First-principles data

formula  space group  system  experiment  functional  remark  result
triclinic NbNaOH3  No. 2  pressurized to 9 GPa  -  PBE  -  calculated density 3.929 g/cm3; mean nearest-neighbour (NN) spacing 1.917 angstrom; shortest Na–neighbor distance in the first coordination shell 2.043 angstrom; maximum first-shell Na–neighbour separation r_max 2.339 angstrom; volumetric strain -20.36 %
monoclinic PbSi7C8  No. 6  -  -  TPSS  doubtful: it includes the strain energy of another functional's geometry  ΔH_f -0.03 eV per atom
BiScSeTe2  -  sheet, +4.8% uniaxial strain along a shortest lattice vector  -  AM05  -  EA 4.76 eV
tetragonal intermetallic RhCoAl2  No. 123  -  -  PBEsol  -  magnetization M 0.03 Bohr magnetons per atom
AlInGa4P4As2  Cm  +1% biaxial strain in the (100) plane  -  MACE-MPA-0 (machine-learned potential)  -  energy difference ΔE with respect to the unstrained lattice 2.284 meV/atom; average in-plane stress (tensile positive) 1.570 GPa
Pb2HgSe3  P-3m1  -  -  LDA  doubtful: the cell is unstable against strain in DFT  elastic constant C44 10.70 GPa; ν (Hill average) 0.415; longitudinal acoustic velocity (polycrystalline average) 2.926 km s⁻¹; v_t (polycrystal) 1.117 km s⁻¹; elastic-constant Debye temperature T_D 128.3 K
trigonal ordered Ga0.75Al0.25N  No. 156  [0001] axis strained uniaxially by -0.8%  Ga0.75Al0.25N (alloy, P63mc): band gap 3.95 eV (film, 106 nm, 300 K, spectroscopic ellipsometry)  PBE0@PBE  -  calculated direct band gap 4.392 eV
monoclinic copper cadmium zinc oxide (CuCdZn4O6)  No. 8  -  -  HSE06  -  largest atomic spin magnetic moment 0.772 μ_B
Cu3In5Sn3Sb  Amm2  -0.8% uniaxial strain along [010]  -  PBEsol  -  average volume per atom 23.3 Å³ per atom
Hg2SO4  P2/c  -1% biaxial strain in the (001) plane  -  r2SCAN+rVV10  -  average electron effective mass 0.39 mₑ
tetragonal ordered Nb0.5Ta0.5C  No. 123  -  -  LDA  -  elastic-constant Debye temperature T_D 701.3 K
GeSSe  -  sheet, -0.8% biaxial strain in its plane  -  r²SCAN  -  energy difference ΔE with respect to the unstrained lattice 1.826 meV/atom; average in-plane stress (tensile positive) -0.977 N/m
rhombohedral strontium magnesium oxide (SrMgO2)  No. 166  -  -  LDA  -  ε(0) 15.5
Fe5Co3PtNi  Amm2  -  -  PBE  -  DOS near E_F (about ±0.2 eV) 0.924 states/eV per atom; spin polarization near the Fermi level -53.58 %; largest atomic spin magnetic moment 2.719 μ_B
HfSSe  P3m1  -  -  GW (G₀W₀@PBE)  -  calculated direct band gap 2.506 eV
4H-SiC  -  -  -  Tersoff (force field)  -  lowest optical phonon frequency at Γ (imaginary shown as negative) 215.6 cm-1
monoclinic niobium titanium vanadium oxide (Nb2TiVO8)  No. 8  [010] axis strained uniaxially by +1.5%  -  PBEsol  -  average volume per atom 12.6 Å³ per atom
trigonal AlNO4  No. 152  +3% shear deformation between [0001] and [1-100]  -  PBE0@PBE  -  calculated bandgap 8.59 eV
trigonal ordered W0.5Mo0.5N  No. 156  (10-10) biaxial strain, ε_∥ = -1.5%, ε_⊥ = 0  -  PET-OMAD-S (machine-learned potential)  -  energy difference ΔE with respect to the unstrained lattice 12.24 meV/atom; average in-plane stress (tensile positive) -13.64 GPa
CuAu-ordered InGaP2  P-4m2  -  -  PET-MAD-S 1.6 (machine-learned potential)  -  bulk modulus 71 GPa
tetragonal mercury bismuth oxide (HgBiO2)  No. 99  -  -  LDA (VWN)  -  DOS near E_F (about ±0.2 eV) 1.016 states/eV per atom; average band velocity magnitude at E_F 1.564 10⁵ m/s
monoclinic In3P2As  No. 9  +1% axial strain along [001] at fixed cross-section  -  PBE0@PBE  -  calculated bandgap 1.52 eV
hexagonal lead zinc bismuth chloride (PbZnBiCl)  No. 187  -  -  rev-vdW-DF2  -  average volume per atom 27.7 Å³ per atom
alpha-GeS  -  (100) biaxial strain, ε = +2%  unstrained GeS (orthorhombic layered, Pnma): hole mass 2.44 m_e (along c, 77 K, ARPES)  rSCAN  -  directionally averaged hole effective mass (harmonic mean) 0.495 mₑ
BaPbZr2O6  Pmm2  -  -  PBEsol  -  lattice constant a 4.166 angstrom; unit-cell edge length b 8.325 angstrom; unit-cell parameter c 4.202 angstrom; calculated density 7.098 g/cm3; mean nearest-neighbour (NN) spacing 2.180 angstrom; shortest Zr–neighbor distance in the first coordination shell 2.012 angstrom
rhombohedral PbBeSTe  No. 160  [11-20] axis strained uniaxially by +2.4%  -  vdW-DF-cx  -  average band velocity magnitude at E_F 10.66 10⁵ m/s
hexagonal TiTaS2Se2  No. 187  -  -  r²SCAN  -  DOS near E_F (about ±0.2 eV) 0.423 states/eV per atom
orthorhombic calcium silver oxide (CaAgO2)  No. 67  [001] axis strained uniaxially by +2.4%  -  PBEsol  -  maximum first-shell Ag–neighbour separation r_max 2.253 angstrom; mean lateral strain ε_lat -0.610 %
rhombohedral ordered LiTa0.5Nb0.5O3  No. 148  -  -  MS2  -  directionally averaged hole effective mass (harmonic mean) 1.820 mₑ
orthorhombic intermetallic Pt3Pd5  No. 35  (001) biaxial strain, ε_∥ = +2%, ε_⊥ = 0  -  MACE-MPA-0 (machine-learned potential)  -  energy difference ΔE with respect to the unstrained lattice 15.31 meV/atom; average in-plane stress (tensile positive) 7.489 GPa
tetragonal cesium silver scandium chloride (Cs2AgScCl6)  No. 123  -  -  SevenNet-0 (machine-learned potential)  -  lowest optical phonon frequency at Γ (imaginary shown as negative) 23.09 cm-1
GeSe2  Fdd2  +1.5% biaxial strain in the (001) plane  -  PBE  doubtful  directionally averaged hole effective mass (harmonic mean) 2.966 mₑ